Na3VO4 (space group I-42m), Sn substituting for V, 1 in 4 / DFT (r2SCAN) / lattice parameter a 4.992 Å / length of lattice vector c 9.737 Å / average distance from the dopant site to its 4 nearest neighbors 1.954 Å / change in average atomic volume 3.042 %
wurtzite magnesium oxide(10-10), d_slab = 11.4 Å / DFT (PBE) / conduction band minimum below the vacuum level 2.53 eV [measured: MgO (Fm-3m): electron affinity 1 eV]
zinc-blende gallium nitride(110) (space group F-43m, cubic), d_slab = 9.7 Å / DFT (PBE) / calculated VBM–CBM gap 1.45 eV [measured: bulk GaN (cubic, F-43m): band gap 3.3 eV]
trigonal SnSSe (space group P3m1, trigonal), substitutional bismuth on the selenium site, 1-in-9 doping, with -1.2% equibiaxial strain parallel to (0001) / DFT (LDA) (remark: doubtful: it includes the strain energy of another functional's geometry) / substitutional energy 1.53 eV
rhombohedral MgZrN2(11-20) (space group R-3m, rhombohedral), d_slab = 9.7 Å / rVV10 (remark: doubtful: it includes the strain energy of another functional's geometry) / surface energy 2.58 J m-2
alpha-quartz silica(0001) (space group P3_121, trigonal), d_slab = 10.9 Å / HSE06@PBE / ionization potential 9.76 eV [measured: SiO2 (amorphous): ionisation energy 9.4 eV]
rhombohedral Ge5SiN8 (space group R-3m, rhombohedral), substitutional aluminum on the germanium site (4-fold site), substituted fraction x = 1/10 / DFT (r2SCAN) / lattice parameter a 5.754 Å / length of lattice vector c 14.14 Å / average distance from the dopant site to its 4 nearest neighbors 1.895 Å / change in average atomic volume 0.143 %
HfPdSi (space group Pnma), neutral Pd-on-Hf antisite, 24-atom cell, from the pure elements / DFT (PBE) / defect formation energy 1.93 eV
rhombohedral GeSi3(11-20) (space group R3m, rhombohedral), H-passivated thin film, t = 9.7 Å / PW91 (remark: doubtful: it includes the strain energy of another functional's geometry) / surface energy γ relative to the bulk crystal and gas-phase H2 0.165 J m-2
SnSi6C7 (space group R3m), B substituting for C (site 4 of 7), 4.76% B / DFT (PBE) / lattice parameter a 3.172 Å / length of lattice vector c 54.95 Å / average distance from the dopant site to its 4 nearest neighbors 1.967 Å / change in average atomic volume 1.012 %
tetragonal HfZrTi2N4 (space group I-4m2, tetragonal), substitutional molybdenum on the titanium site (site 1 of 2), substituted fraction x = 1/8 / WC / average DOS within approximately ±0.4 eV of the Fermi level 0.399 states/eV per atom
HfTiGe2Si2 (space group C2), (100) surface, 6.5 Å film / DFT (LDA) / WF 4.21 eV
scotlandite (lead sulfite), neutral oxygen vacancy defect (site 1 of 2), 40-atom simulation cell / DFT (r2SCAN) / average outward relaxation of the first-neighbor shell around the defect -0.153 Å / maximum host-atom displacement 0.173 Å
rhombohedral HfNbCN(11-20) (space group R3m, rhombohedral), d_slab = 7.9 Å / rev-vdW-DF2 / calculated VBM–CBM gap 0.00 eV
cubic Ta2MoCo (space group Fm-3m, cubic) / DFT (PBE) / B_0 217 GPa
trigonal Au5CuSn6(10-10) (space group P-3m1, trigonal), d_slab = 7.6 Å / DFT (PBE) / WF 4.17 eV
SnPbSi2Ge4 (space group Fmm2) / PET-OMAD-S (machine-learned potential) / polycrystalline shear modulus in the Voigt-Reuss-Hill approximation 28.46 GPa / aggregate Young's modulus Y (VRH) 73.17 GPa / max. Γ phonon freq. (computed cell) 349.7 cm⁻¹ / mixing energy relative to SnSiGe2 and PbSiGe2 in the Pmm2 structure 0.394 meV/atom
monoclinic Hf2ZrS4Te2 (space group C2/m, monoclinic), two-dimensional (2D) nanosheet, 2-layer / r2SCAN+D3(BJ) / conduction band minimum below the vacuum level 5.07 eV
Ga4C3 (space group R-3m) / PET-OMAD-S (machine-learned potential) (remark: without LO-TO splitting) / highest optical phonon frequency at Γ 663 cm⁻¹
hexagonal InGaSe2 (space group P6_3mc, hexagonal), two-dimensional (2D) nanosheet, 3-layer / rSCAN (remark: doubtful) / conduction band minimum below the vacuum level 4.27 eV
monoclinic titanium tetrabromide (space group C2/c, monoclinic), substitutional sulfur on the bromine site (1-fold site), dopant: S, 6.25% / DFT (LDA) / M_tot per cell 0.999 μB / maximum site-projected spin moment 0.296 μB
wurtzite CdS (space group P63mc), (11-20) surface, 6.3 Å film / DFT (PBE) / conduction band minimum below the vacuum level 4.11 eV [measured: CdS (P63mc): electron affinity 4.5 eV (approximate value)]
MgZn3O4 (space group Amm2), neutral Mg-on-Zn antisite (site 1 of 2), 32-atom cell, from the pure elements / DFT (r2SCAN) / defect formation energy -2.50 eV
cubic Ta7Nb (space group Im-3m, cubic), substitutional scandium on the tantalum site (next to 8 Ta), substituted fraction x = 1/28 / DFT (PBE) / substitutional energy 0.78 eV
tetragonal WTiO4(100) (space group I-4m2, tetragonal), d_slab = 5.8 Å / DFT (PBEsol) / average DOS within approximately ±0.2 eV of the Fermi level 0.458 states/eV per atom
CdZnS2, (11-20)-oriented film, slab thickness of about 8 Å, surface indexed in the ordered cell / HSE06@PBE / conduction band minimum below the vacuum level 3.66 eV
monoclinic Al10Ga2C3 (space group C2, monoclinic) / SevenNet-l3i5 (machine-learned potential) / heat of formation 0.26 eV per atom
trigonal Cu2AlGaO4(11-20) (space group P-3m1, trigonal), d_slab = 7.4 Å / hybrid DFT (HSE06) / calculated VBM–CBM gap 2.31 eV [measured: bulk CuAl0.5Ga0.5O2 (alloy, R-3m): band gap 2.84 eV (optical absorption)]
sinoite (disilicon dinitride oxide), (010) face, d_slab = 8.3 Å / DFT (PBE) / ionization potential 6.54 eV
cubic strontium hexaboride (space group Pm-3m, cubic), substitutional sodium on the strontium site, substituted fraction x = 1/8 / PET-MAD-S 1.6 (machine-learned potential) / substitutional energy 2.65 eV
Ge2SSe (space group Pmn21), neutral S-on-Se antisite, 32-atom cell / rev-vdW-DF2 / average outward relaxation of the first-neighbor shell around the defect -0.088 Å / maximum host-atom displacement 0.094 Å
rhombohedral GaAlP2 (space group R3m, rhombohedral) / PBE+D3(BJ) (remark: doubtful: it includes the strain energy of another functional's geometry) / heat of formation -0.49 eV per atom